When BaMgBiH [No. 156] is calculated with MACE-MPA-0 (machine-learned potential) (remark: without LO-TO splitting), the highest optical phonon frequency at Γ is 986 1/cm.
When wolframite-type nickel tungsten oxide (+3% (100) biaxial strain) is calculated with r2SCAN (remark: not the ground state; without LO-TO splitting), the highest optical phonon frequency at Γ is 863 1/cm. Experimentally, unstrained NiWO4 (monoclinic wolframite, P2/c) has a highest zone-centre phonon of 892 cm⁻¹ (single crystal, 300 K, polarized Raman scattering).
We ran HSE06 on Ni2Si3 [P63/mmc] (on the lattice of Pt2Si3) (remark: without LO-TO splitting) and found that its highest optical phonon frequency at Γ is 269 1/cm.
When Fe2SiGe [No. 123] is calculated with vdW-DF3-opt1 (remark: without LO-TO splitting), the highest optical phonon frequency at Γ is 344 1/cm.
We ran PBEsol on Sc5GaN6 [No. 10] (remark: without LO-TO splitting) and found that its highest optical phonon frequency at Γ is 659 1/cm.
We ran r²SCAN+D3(BJ) on Ba2HfOS3 [No. 71] (remark: without LO-TO splitting) and found that its highest optical phonon frequency at Γ is 374 1/cm.
When MoO3-II [P21/m] (+4.5% biaxial strain in the (001) plane) is calculated with r²SCAN+rVV10 (remark: without LO-TO splitting), the highest optical phonon frequency at Γ is 1035 1/cm. In the lab, unstrained MoO3 (Pnma) shows a highest zone-centre phonon of 1004 cm⁻¹ (298 K, b_u Mo-O stretch, infrared).
We ran r2SCAN on Sc6CoNi3Zn2 [I4mm] (-0.8% biaxial strain in the (001) plane) (remark: without LO-TO splitting) and found that its highest optical phonon frequency at Γ is 273 1/cm.
We ran MACE-MPA-0+D3(BJ) (machine-learned potential) on SrOCl [No. 12] (with the lattice vectors of CaOCl) (remark: without LO-TO splitting) and found that its highest optical phonon frequency at Γ is 995 1/cm.
When BSeF [No. 38] is calculated with HSE06+D3 (remark: without LO-TO splitting), the highest optical phonon frequency at Γ is 1347 1/cm.
When BaSnF6 [R-3m] is calculated with r2SCAN (remark: without LO-TO splitting), the highest optical phonon frequency at Γ is 585 1/cm.
When RhSn2 [No. 225] (+1% (001) biaxial strain) is calculated with HSE06 (remark: without LO-TO splitting), the highest optical phonon frequency at Γ is 162 1/cm.
We ran PBEsol on SrCa3O4 [No. 221] ((001) in-plane biaxial strain of +3%, no out-of-plane cell relaxation) (remark: without LO-TO splitting) and found that its highest optical phonon frequency at Γ is 396 1/cm.
We ran PBEsol on VPd2Pt [No. 123] (remark: without LO-TO splitting) and found that its highest optical phonon frequency at Γ is 222 1/cm.
We ran PBEsol on Cd3Zn2Te5 [No. 119] (remark: without LO-TO splitting) and found that its highest optical phonon frequency at Γ is 183 1/cm.
We ran PBEsol on M-type LuTaO4 [C2/c] (-1% uniaxial strain along [001]) (remark: without LO-TO splitting) and found that its highest optical phonon frequency at Γ is 813 1/cm.
We ran HSE06 on CdZnTe2 [Pmm2] (-2% biaxial strain in the (001) plane) (remark: without LO-TO splitting) and found that its highest optical phonon frequency at Γ is 196 1/cm.
When Sn5Si2C [No. 156] (under 4 GPa pressure) is calculated with HSE06 (remark: without LO-TO splitting), the highest optical phonon frequency at Γ is 731 1/cm.
We ran PBEsol on NaTlCdSe2 [No. 12] (remark: without LO-TO splitting) and found that its highest optical phonon frequency at Γ is 189 1/cm.
When AuCu2VSe4 [P-42m] is calculated with HSE06 (remark: without LO-TO splitting), the highest optical phonon frequency at Γ is 342 1/cm.
We ran AM05 on SrCuSeF [P4/nmm] (remark: without LO-TO splitting) and found that its highest optical phonon frequency at Γ is 297 1/cm.
When rubidium dichloroiodate [No. 194] (with the lattice vectors of KICl2) is calculated with HSE06 (remark: without LO-TO splitting), the highest optical phonon frequency at Γ is 298 1/cm.
We ran PBEsol on CdZn3Se3Te [No. 8] (uniaxially strained by -3% along [001]) (remark: without LO-TO splitting) and found that its highest optical phonon frequency at Γ is 205 1/cm.
We ran PET-OMAD-S (machine-learned potential) on Zn4SSe2Te [No. 160] (remark: without LO-TO splitting) and found that its highest optical phonon frequency at Γ is 223 1/cm.
We ran PBEsol on Ba3Lu4O9 [No. 146] (remark: without LO-TO splitting) and found that its highest optical phonon frequency at Γ is 670 1/cm.
When VMo [No. 221] is calculated with PBEsol (remark: without LO-TO splitting), the highest optical phonon frequency at Γ is 299 1/cm.
We ran PET-OMAD-S (machine-learned potential) on LuMo5 [No. 123] (uniaxially strained by +1% along [100]) (remark: without LO-TO splitting) and found that its highest optical phonon frequency at Γ is 251 1/cm.
We ran r²SCAN+D3(BJ)-ATM on silicon(IV) sulfide [No. 154] (remark: without LO-TO splitting) and found that its highest optical phonon frequency at Γ is 549 1/cm. When SiS2 (bulk chain structure of edge-sharing tetrahedra, Ibam) is measured, the highest zone-centre phonon is 630 cm⁻¹ (Raman).
We ran PBEsol on SrCuF4 [No. 140] (remark: without LO-TO splitting) and found that its highest optical phonon frequency at Γ is 486 1/cm.
When Sc3Ru2Cu [No. 65] is calculated with PBEsol (remark: without LO-TO splitting), the highest optical phonon frequency at Γ is 266 1/cm.
We ran rev-vdW-DF2 on FrK3I4 [Cmmm] (remark: without LO-TO splitting) and found that its highest optical phonon frequency at Γ is 121 1/cm.
When MgB2GeO6 [No. 148] is calculated with r2SCAN (remark: without LO-TO splitting), the highest optical phonon frequency at Γ is 1237 1/cm.